formula, symmetry, system, lab value, theory, cell volume per atom [Å³ per atom]
chalcostibite CuSbS2, Pnma, -1.6% biaxial strain in the (001) plane, unstrained CuSbS2 (Pnma): volume = 20.70 Å³/atom (diffraction), r2SCAN+D3(BJ)-ATM, 20.2